crystal; symmetry; theory; heat of formation [eV atom⁻¹]; expt.
Bi3As5Se12; Pm, #6; DFT-HSE06; -0.2; -
CaNb2O6 (calcium metaniobate); C2/m, #12; DFT-r2SCAN; -3.2; CaNb2O6 (Pbcn): formation enthalpy = -2664 kJ/mol (powder, 298.15 K)
HfTi3V2Ta4C10; Pm, #6; DFT-HSE06; -0.8; -
BaAu2GaAl; I-4m2; DFT-PBEsol; -0.6; -